Computed values

Calculations on MnGeO4 in I41md with HSE06 yield a HSE06 maximum zone-center phonon frequency without the non-analytical term correction of 841 1/cm, an IR intensity of the strongest mode (HSE06) of 1922 km/mol per formula unit, a volume-normalized sum of all IR mode intensities calculated with HSE06 of 127.63 km/mol per Å³ and a fraction of the total IR intensity in the strongest line (HSE06) of 27 %. With HSE06, we obtain for Ag₃Se₄Cl in R3m, no. 160 a HSE06 maximum zone-center phonon frequency without the non-analytical term correction of 265 1/cm, a HSE06-calculated scattering efficiency S of the strongest Raman band above 50 cm⁻¹ of 1849.4 10⁻⁹ per cm and steradian, a total Raman dS/dΩ (HSE06, non-LO modes with ω > 50 cm⁻¹) of 9191.8 10⁻⁹ per cm and steradian and an area of the most intense Raman band as a percentage of the total spectral area (HSE06) of 20 %. Calculations on spinel nickel orthogermanate with HSE06 yield a HSE06 maximum zone-center phonon frequency without the non-analytical term correction of 770 1/cm, a HSE06-calculated scattering efficiency S of the strongest Raman band above 50 cm⁻¹ of 230.9 10⁻⁹ per cm and steradian, a total Raman dS/dΩ (HSE06, non-LO modes with ω > 50 cm⁻¹) of 285.5 10⁻⁹ per cm and steradian, an area of the most intense Raman band as a percentage of the total spectral area (HSE06) of 81 % and a wavenumber of the most intense Raman band calculated with HSE06 of 770 1/cm. With HSE06, we obtain for α-Cu3V2O8 in P-1 (remark: relaxed again to a b axis 7% longer than its try's) a HSE06 maximum zone-center phonon frequency without the non-analytical term correction of 941 1/cm, an IR intensity of the strongest mode (HSE06) of 3186 km/mol per formula unit, a volume-normalized sum of all IR mode intensities calculated with HSE06 of 65.08 km/mol per Å³, a fraction of the total IR intensity in the strongest line (HSE06) of 30 % and a position of the strongest IR peak (HSE06) of 711 1/cm. Calculations on Ca6HfO8 in Fm-3m with HSE06 yield a HSE06 maximum zone-center phonon frequency without the non-analytical term correction of 625 1/cm, an IR intensity of the strongest mode (HSE06) of 5826 km/mol per formula unit, a volume-normalized sum of all IR mode intensities calculated with HSE06 of 47.61 km/mol per Å³, a fraction of the total IR intensity in the strongest line (HSE06) of 56 % and a position of the strongest IR peak (HSE06) of 284 1/cm. Calculations on rhombohedral La2NiMnO6 in R-3 with HSE06 yield a HSE06 maximum zone-center phonon frequency without the non-analytical term correction of 699 1/cm, an IR intensity of the strongest mode (HSE06) of 2539 km/mol per formula unit, a volume-normalized sum of all IR mode intensities calculated with HSE06 of 84.58 km/mol per Å³, a fraction of the total IR intensity in the strongest line (HSE06) of 26 % and a position of the strongest IR peak (HSE06) of 429 1/cm. Calculations on CuCdAlTe3 in Cm with HSE06 yield a HSE06 maximum zone-center phonon frequency without the non-analytical term correction of 330 1/cm, an IR intensity of the strongest mode (HSE06) of 308 km/mol per formula unit, a volume-normalized sum of all IR mode intensities calculated with HSE06 of 5.85 km/mol per Å³ and a fraction of the total IR intensity in the strongest line (HSE06) of 29 %. With HSE06+D3, we obtain for Zn(OH)Cl in P6₃mc, no. 186 a HSE06 maximum zone-center phonon frequency without the non-analytical term correction of 3769 1/cm, a fraction of the total IR intensity in the strongest line (HSE06) of 34 %, an IR intensity of the strongest mode (HSE06) of 551 km/mol per formula unit and a volume-normalized sum of all IR mode intensities calculated with HSE06 of 33.31 km/mol per Å³. Calculations on Cu₂Co(AsO₄)₂ in P1̄, no. 2 with HSE06 yield a HSE06 maximum zone-center phonon frequency without the non-analytical term correction of 895 1/cm, an IR intensity of the strongest mode (HSE06) of 1498 km/mol per formula unit, a volume-normalized sum of all IR mode intensities calculated with HSE06 of 43.46 km/mol per Å³, a fraction of the total IR intensity in the strongest line (HSE06) of 22 % and a position of the strongest IR peak (HSE06) of 746 1/cm. With HSE06+D3, we obtain for As4S3 in Pnma a HSE06 maximum zone-center phonon frequency without the non-analytical term correction of 393 1/cm, a HSE06-calculated scattering efficiency S of the strongest Raman band above 50 cm⁻¹ of 4575.1 10⁻⁹ per cm and steradian, an area of the most intense Raman band as a percentage of the total spectral area (HSE06) of 26 %, a total Raman dS/dΩ (HSE06, non-LO modes with ω > 50 cm⁻¹) of 17645.6 10⁻⁹ per cm and steradian and a wavenumber of the most intense Raman band calculated with HSE06 of 286 1/cm. Experiment gives it a highest zone-centre phonon of 368 cm⁻¹ (Raman). With HSE06, we obtain for Ag2BeSnTe4 in I-42m a HSE06 maximum zone-center phonon frequency without the non-analytical term correction of 452 1/cm, an IR intensity of the strongest mode (HSE06) of 747 km/mol per formula unit, a volume-normalized sum of all IR mode intensities calculated with HSE06 of 5.81 km/mol per Å³, a fraction of the total IR intensity in the strongest line (HSE06) of 53 % and a position of the strongest IR peak (HSE06) of 373 1/cm. Calculations on SrBiSe₂F in P4/nmm, no. 129 with HSE06+D3 yield a HSE06 maximum zone-center phonon frequency without the non-analytical term correction of 323 1/cm, a fraction of the total IR intensity in the strongest line (HSE06) of 63 %, an IR intensity of the strongest mode (HSE06) of 2095 km/mol per formula unit and a volume-normalized sum of all IR mode intensities calculated with HSE06 of 27.52 km/mol per Å³.